DFT results

formula & symmetry & system & experiment & method & remark & result \\
\hline
ZnMgRb$_2$F$_6$ & P4/mmm, #123 & neutral $\mathrm{V_{Rb}}$ defect, 30-atom cell, μ$_i$ = μ$_i$(pure element) & - & DFT-r2SCAN & - & formation energy E$_f$ 6.9 eV \\
Ga$_2$ZnPdSc$_4$ & R$\bar{3}$m, #166 & (11$\bar{2}$0) facet, 4.7-Å-thick slab & - & DFT-HSE06 & - & computed E$_{gap}$ 0.0 eV \\
δ-Pd2Al3 & P-3m1 & V substituting for Pd, 1 in 18 & - & MACE-MPA-0 (machine-learned potential) & - & energy of substitution 2.3 eV \\
TaSn$_2$TiS$_8$ & P2/m, #10 & - & - & r2SCAN+D3(BJ) & - & unit cell dimension a 5.808 angstrom; lattice parameter b 3.520 angstrom; c lattice constant 12.69 angstrom; theoretical density 4.624 g/cm³; average nearest-neighbor distance 2.471 angstrom; β (conventional cell) 90.22 ° \\
SrCuMnTe3 & P21/m & - & - & DFT-PBEsol & - & electronic DOS in a window of about ±0.4 eV centered on the Fermi energy 0.449 states/eV per atom; degree of spin polarisation around E$_F$ 63.55 %; largest on-site spin moment 3.857 μB \\
Ni$_3$Co$_2$Fe$_3$ & P4mm, #99 & - & - & DFT-PBEsol & - & formation energy from the elements 0.0 eV/atom \\
Ga$_3$CuGd & I4mm, #107 & (100) facet, 8.2-Å-thick slab & - & DFT-r2SCAN & doubtful: it includes the strain energy of another functional's geometry & surface energy per unit area 1.2 J m⁻² \\
GaMn$_4$C$_2$As & P$\bar{6}$m2, #187 & - & - & DFT-PBEsol & - & isotropic aggregate V$_S$ 3.607 km s⁻¹; Debye temperature from elastic constants 543.7 K \\
GaNiPdTi & F$\bar{4}$3m, #216 & (110) facet, 6.4-Å-thick slab & - & MVS & - & work function 4.2 eV \\
Mg3Pd12Al & P4/mmm & neutral Pd vacancy (site 2 of 5), 32-atom cell, from the pure elements & - & DFT-r2SCAN & - & formation energy E$_f$ 1.0 eV \\
TiZrHf$_2$O$_8$ & Pm, #6 & $\mathrm{N_{O}}$ defect (site 7 of 8), with 12.5% nitrogen & - & mBJ & - & computed electronic gap between occupied and empty levels 0.997 eV \\
AlNbTi & P6$_3$/mmc, #194 & (11$\bar{2}$0) facet, 9.2-Å-thick slab & - & DFT-PBEsol & - & electronic DOS in a window of about ±0.2 eV centered on the Fermi energy 1.001 states/eV per atom \\
Hf$_6$CN$_5$ & P2/m, #10 & neutral $\mathrm{V_{N}}$ defect (site 1 of 3), 24-atom cell, μ$_i$ = μ$_i$(pure element) & - & r2SCAN+rVV10 & doubtful: it includes the strain energy of another functional's geometry & formation energy E$_f$ 4.1 eV \\
Cs2KI3 & P-3m1 & - & - & DFT-r2SCAN & - & m$_h$* (harmonic average over directions) 1.519 m0 \\
6R-tantalum diselenide & - & $\mathrm{Zr_{Ta}}$ defect (site 1 of 2), site fraction 1/8 & - & rVV10 & doubtful: the cell isn't fully relaxed & electronic DOS in a window of about ±0.4 eV centered on the Fermi energy 0.553 states/eV per atom \\
FeYSi & P4/nmm, #129 & (100) facet, 6.0-Å-thick slab & - & DFT-PBEsol & - & electronic DOS in a window of about ±0.2 eV centered on the Fermi energy 0.969 states/eV per atom; degree of spin polarisation around E$_F$ -28.90 %; largest on-site spin moment 1.358 μB \\
Na$_6$OTe$_2$ & P$\bar{3}$m1, #164 & (10$\bar{1}$0) facet, 11.8-Å-thick slab & - & DFT-HSE06 & - & average nearest-neighbor distance 2.481 angstrom; film thickness measured between the outermost atomic centers 9.782 angstrom; closest atom–atom distance 2.216 angstrom \\
SnInNi$_2$Co$_2$Sb$_2$ & Pmm2, #25 & - & - & vdW-DF-cx & - & atomic volume 17 Å³/atom \\
SnSe (tin selenide) & P2$_1$/m, #11 & 2D sheet, thickness of 2 layers & - & DFT-r2SCAN & doubtful: the cells may differ in a second way, such as a distortion that only some of them made, so their differences needn't come from the stated change & electron effective mass m* 0.18 m0 \\
Zn$_5$Ir$_4$ & I4/mmm, #139 & (110) facet, 22.5-Å-thick slab & - & HSEsol & - & computed E$_{gap}$ 0.0 eV \\
BiAs2S4 & P1 & Ge substituting for Bi (site 1 of 2), 1 in 4 & - & DFT-r2SCAN & - & total spin magnetic moment of the cell 1 μB; largest on-site spin moment 0.175 μB \\
Y4BSeS2 & Cmmm & - & - & DFT-PBEsol & - & electronic DOS in a window of about ±0.4 eV centered on the Fermi energy 0.297 states/eV per atom; arithmetic mean of the Voigt and Reuss shear moduli 61.06 GPa; Hill-averaged Young's modulus 149.7 GPa; largest normal-mode wavenumber at the simulation cell's Brillouin-zone center 450.9 cm⁻¹; alloy formation enthalpy from the Cmmm parent compounds Y$_4$BSe$_3$ and Y$_4$BS$_3$ -20.25 meV atom⁻¹; Poisson's ratio from the Hill-averaged bulk and shear moduli 0.226 \\
InPt$_5$ & C2/m, #12 & - & - & DFT-r2SCAN & - & formation energy from the elements -0.3 eV/atom \\
B1 scandium nitride & - & $\mathrm{Pd_{Sc}}$ defect, site fraction 1/16 & undoped ScN (rock salt, Fm-3m): band gap 1.2 eV (ARPES) & DFT-HSE06 & - & computed maximum bandgap in the neighbourhood of the Fermi energy 0.922 eV; computed electronic gap between occupied and empty levels 0.000 eV \\